Benchmark for Ta5N6 (P63/mcm)

### Volume
| source | value | notes |
|---|---|---|
| SevenNet-0 (machine-learned potential) | 11.24 Å³/atom | calculated |
| PET-OMAD-S (machine-learned potential) | 10.87 Å³/atom | calculated |
| DFT-r2SCAN | 11.03 Å³/atom | calculated |
| PET-MAD-S 1.6 (machine-learned potential) | 11.08 Å³/atom | calculated |
| MACE-MPA-0 (machine-learned potential) | 11.2 Å³/atom | calculated |
| PET-OMat-S (machine-learned potential) | 11.15 Å³/atom | calculated |
| DFT-PBE | 11.2 Å³/atom | calculated |
| DFT-PBEsol | 10.87 Å³/atom | calculated |
| lab | 10.92 Å³/atom | diffraction |